First-principles data

monoclinic ordered Sc$_{0.75}$Al$_{0.25}$N in C2/m, no. 12; r²SCAN+rVV10; computed direct gap E$_{g}$,dir: 1.719 eV
monoclinic Sc$_{2}$S$_{3}$ in C2/m, no. 12, -2.25% strain applied along the [010] axis; DD-r²SCANH; computed direct gap E$_{g}$,dir: 2.478 eV [experiment: unstrained Sc2S3 (Fddd): band gap 2.53 eV (powder, diffuse reflection spectroscopy)]
monoclinic ZnCd$_{2}$C$_{3}$N$_{6}$ in C2/m, no. 12, +2% biaxial strain parallel to (010); HSE; computed direct gap E$_{g}$,dir: 3.629 eV
orthorhombic BN in Fmm2, no. 42, +1% biaxial strain parallel to (010); HSE; computed direct gap E$_{g}$,dir: 5.812 eV [experiment: BN (hexagonal (h-BN), P63/mmc): smallest direct gap 6.45 eV (film, doped, 300 K, photocurrent excitation spectroscopy)]
InScN2 in I-42d, on the lattice of InGaN2; optB86b-vdW; computed direct gap E$_{g}$,dir: 2.707 eV
orthorhombic ZnTa$_{2}$O$_{6}$ in Imm2, no. 44; HSE; computed direct gap E$_{g}$,dir: 4.539 eV; hole effective mass m$_{h}$* harmonically averaged over directions: 1.475 m0 [experiment: ZnTa2O6 (Pbcn): band gap 4.36 eV]
orthorhombic As$_{2}$Se$_{3}$ in Pnma, no. 62; PBE0 (remark: doubtful: the k-mesh, or the interpolation on it, may be too coarse); computed direct gap E$_{g}$,dir: 1.800 eV [experiment: As2Se3 (phase not stated): smallest direct gap 2.2 eV (single crystal, optical absorption and photoconduction)]
Ge3Si in R3m; LAK; computed direct gap E$_{g}$,dir: 1.065 eV
cubic Ba$_{2}$GaNbO$_{6}$ in Fm-3m, no. 225, +3% biaxial strain parallel to (111); HISS; computed direct gap E$_{g}$,dir: 5.243 eV
rhombohedral CdAl$_{4}$P$_{4}$Se in R3m, no. 160; r²SCAN+D3(BJ); computed direct gap E$_{g}$,dir: 2.683 eV
orthorhombic GeTe$_{2}$ in Fdd2, no. 43, +1.5% biaxial strain parallel to (001); WC; computed direct gap E$_{g}$,dir: 0.742 eV
hexagonal Cd$_{2}$SrBr$_{6}$ in P-62m, no. 189; r²SCAN; computed direct gap E$_{g}$,dir: 1.593 eV
AlB4N5 in I-4, +3% biaxial strain in the (001) plane; r²SCAN; computed direct gap E$_{g}$,dir: 5.609 eV
MgCdSTe in R3m; HSE; computed direct gap E$_{g}$,dir: 1.607 eV
cubic CaIn$_{2}$O$_{4}$ in Fd-3m, no. 227, (001) in-plane biaxial strain of -3.6%, no out-of-plane cell relaxation; WC; computed direct gap E$_{g}$,dir: 2.374 eV [experiment: unstrained CaIn2O4 (Pnma): band gap 3.2 eV (powder, approximate, RuO2-loaded photocatalyst)]
trigonal GaB$_{2}$P$_{3}$ in P3m1, no. 156, under an applied pressure of 16 GPa; B3PW91 (remark: doubtful: the step to a band edge, which was taken from another method's bands, may not hold here); computed direct gap E$_{g}$,dir: 2.459 eV
InGaAl2N4 in Amm2, -1% biaxial strain in the (001) plane; r²SCAN; computed direct gap E$_{g}$,dir: 2.144 eV
orthorhombic InSe in Pnnm, no. 58; DD-RSH-CAM; computed direct gap E$_{g}$,dir: 1.971 eV [experiment: InSe (rhombohedral, R3m): smallest direct gap 1.35 eV]
monoclinic BaSO$_{3}$ in P2$_{1}$/m, no. 11; HISS; computed direct gap E$_{g}$,dir: 6.598 eV
orthorhombic Ga$_{3}$B$_{2}$Sb$_{5}$ in Imm2, no. 44; revPBE0; computed direct gap E$_{g}$,dir: 1.424 eV
triclinic AgMgBO$_{3}$ in P-1, no. 2; DFT-LDA; computed direct gap E$_{g}$,dir: 1.706 eV
orthorhombic Bi$_{2}$WO$_{6}$ in Aea2, no. 41, -0.75% strain applied along the [010] axis; evGW0@r²SCAN; computed direct gap E$_{g}$,dir: 3.697 eV
chalcopyrite AgInTe$_{2}$; PBEsol+D3; computed direct gap E$_{g}$,dir: 0.176 eV [experiment: smallest direct gap 1.12 eV (300 K, absorption)]
monoclinic La$_{3}$BiS$_{3}$ in C2/m, no. 12; r²SCAN+D3(BJ)-ATM; computed direct gap E$_{g}$,dir: 1.309 eV
cubic CoPSe in P2$_{1}$3, no. 198; HSE; computed direct gap E$_{g}$,dir: 2.085 eV
AlPS3Se in P1, -0.8% biaxial strain in the (001) plane; mBJ; computed direct gap E$_{g}$,dir: 2.933 eV
rhombohedral ordered Cd$_{0.4}$Mg$_{0.6}$S$_{0.6}$Se$_{0.4}$ in R3m, no. 160; DFT-LDA; computed direct gap E$_{g}$,dir: 1.426 eV
TeO3 in R-3c, +1.5% uniaxial strain along [0001]; RS-DDH; computed direct gap E$_{g}$,dir: 3.124 eV
hexagonal NaCaAt$_{3}$ in P6$_{3}$/mmc, no. 194, under an applied pressure of 2 GPa; optB88-vdW; computed direct gap E$_{g}$,dir: 1.496 eV
monoclinic ordered MgSe$_{0.125}$S$_{0.125}$Te$_{0.75}$ in Pm, no. 6, -1% strain applied along the [010] axis; PBEsol+D3; computed direct gap E$_{g}$,dir: 2.394 eV
CdN6 in C2, -2.4% uniaxial strain along [100]; DD-r²SCANH; computed direct gap E$_{g}$,dir: 4.909 eV
Al2S2Se in Imm2, on the lattice of Ga2S2Se; PBEsol+D3(BJ); computed direct gap E$_{g}$,dir: 1.146 eV